With GGA-PBE, we obtain for AuVTe$_2$ (P-3m1) (remark: not the ground state) an atomic volume of 23.9 Å³ per atom.

Calculations on aluminium sulphide (R3) with GGA-PBEsol yield an atomic volume of 20.9 Å³ per atom.

With GGA-PBEsol, we obtain for Ti$_3$WIrCu$_5$ (Amm2) (under 2 GPa) an atomic volume of 13.3 Å³ per atom.

With MACE-MPA-0 (machine-learned potential), we obtain for Sc3YAl2N6 (C2/m) an atomic volume of 11.2 Å³ per atom.

Calculations on Ta$_2$W$_3$N$_5$ (P-6m2) with PET-OMat-S (machine-learned potential) yield an atomic volume of 10.6 Å³ per atom.

Experiment gives TiCu (P4/mmm) a volume of 14.08 Å³/atom (diffraction). With PET-OMat-S (machine-learned potential), we obtain for TiCu (R-3m) an atomic volume of 14.4 Å³ per atom.

With GGA-PBEsol, we obtain for ZnNb$_2$Se$_6$ (P4$_2$/mnm) (under 2 GPa) an atomic volume of 22.7 Å³ per atom.

Calculations on CaAl$_2$HfO$_6$ (R32) (under 2.5 GPa) with GGA-PBE yield an atomic volume of 10.0 Å³ per atom.

With GFN1-xTB (tight binding), we obtain for ordered Sn$_{0.125}$Si$_{0.375}$Ge$_{0.5}$ (Cm) (Cm atomic arrangement with 46% mixed pairs) an atomic volume of 24.1 Å³ per atom.

Experiment gives unstrained CuGaS2 (I-42d) a volume of 18.75 Å³/atom (diffraction). With GGA-PBEsol, we obtain for copper gallium disulfide (R-3m) (under biaxial strain of -3% in the (0001) plane) an atomic volume of 14.7 Å³ per atom.

With GGA-PBEsol, we obtain for MnFePtCo5 (Pmmm) (-2.4% uniaxial strain along [001]) an atomic volume of 11.2 Å³ per atom.

Experiment gives InN (P63mc) a volume of 15.39 Å³/atom (diffraction). With r2SCAN meta-GGA, we obtain for rock-salt indium(III) nitride an atomic volume of 12.6 Å³ per atom.

Calculations on ordered Hf$_{0.5}$Ti$_{0.5}$Sn$_{0.5}$Si$_{0.5}$O$_4$ (I-4m2) (under 16 GPa) with GGA-PBEsol yield an atomic volume of 10.6 Å³ per atom.

With DFT-LDA, we obtain for ordered Sb$_2$S$_{1.5}$Te$_{1.5}$ (C2/m) an atomic volume of 27.9 Å³ per atom.

Calculations on LaRh$_2$As$_2$ (P4/nmm) (under biaxial strain of -0.75% in the (001) plane) with GGA-PBE yield an atomic volume of 18.8 Å³ per atom.

Calculations on TiMo$_2$SnS$_8$ (C2/m) (under biaxial strain of +0.8% in the (001) plane) with GFN1-xTB (tight binding) yield an atomic volume of 19.7 Å³ per atom.

Calculations on CrFe2Si (Fm-3m) with GGA-PBEsol yield an atomic volume of 10.5 Å³ per atom.

When unstrained TiN (Fm-3m) is measured, the volume is 9.49 Å³/atom (diffraction). Calculations on delta-titanium mononitride (+1.5% [110] uniaxial strain) with MEAM (force field) yield an atomic volume of 9.6 Å³ per atom.

Calculations on NiAg (R-3m) with GGA-PBE yield an atomic volume of 14.4 Å³ per atom.

With PET-OMat-S (machine-learned potential), we obtain for Zn3SSeTe (P3m1) (-1.5% biaxial strain in the (0001) plane) an atomic volume of 23.9 Å³ per atom.

With GGA-PBE, we obtain for Sc2InN3 (P-3m1) an atomic volume of 12.0 Å³ per atom.

Calculations on MgGeO$_2$ (Amm2) with GGA-PBE yield an atomic volume of 13.0 Å³ per atom.

Calculations on PbSnSe$_2$ (Pmm2) with PET-MAD-S 1.6 (machine-learned potential) yield an atomic volume of 28.9 Å³ per atom.

Experimentally, BaHgGeSe4 (Ama2) has a volume of 29.65 Å³/atom (153 K, diffraction). With GGA-PBE, we obtain for BaHgGeSe$_4$ (Ama2) an atomic volume of 31.5 Å³ per atom.